Calculated properties

Sc4Fe2Si3B (Cm, No. 8) | DFT-r2SCAN | total magnetic moment per atom: 0.02 μB/atom
Sr2SnTe3 (I4/mmm, No. 139) | r2SCAN+rVV10 | calculated direct band gap: 0.96 eV
SmMgTl (P-62m) | DFT-r2SCAN | theoretical density: 7.98 g/cm^3 | E_compound − E_competing phases: -131 meV per atom | DOS(EF): 0.10 per eV per atom
B1 MnO | DFT-r2SCAN | theoretical density: 5.48 g/cm^3 | cohesive energy per atom: 4.91 eV/atom [expt.: density 5.43 g/cm³ (293 K), cohesive energy 4.76 eV per atom (cubic, atomization enthalpy at 298 K, thermochemical cycle)]
Cs2Os2O9 (R-3m, No. 166) | DFT-r2SCAN | atomic volume: 22.6 Å^3/atom
CuTe2Br (P21/c, No. 14) | r2SCAN+rVV10 | atomic volume: 28.8 Å^3/atom [expt.: volume 28.44 Å³/atom (diffraction)]
TlAgCd2S4 (Pc) | DFT-HSE06 | calculated direct band gap: 1.18 eV
LiAl(CO3)2 (R-3, No. 148) | r2SCAN+rVV10 | atomic volume: 8.5 Å^3/atom
Ba3ScS4Cl (I4/mcm) | DFT-r2SCAN | atomic volume: 28.5 Å^3/atom
YNiMn2O6 (Immm, No. 71) | r2SCAN+U | total magnetic moment per atom: 0.60 μB/atom
BaBe4O5 (C2/m, No. 12) | DFT-r2SCAN | theoretical density: 4.51 g/cm^3 | E_compound − E_competing phases: 128 meV per atom | cohesive energy per atom: 5.97 eV/atom
CrO3 (Ama2, No. 40) | DFT-HSE06 | atomic volume: 17.9 Å^3/atom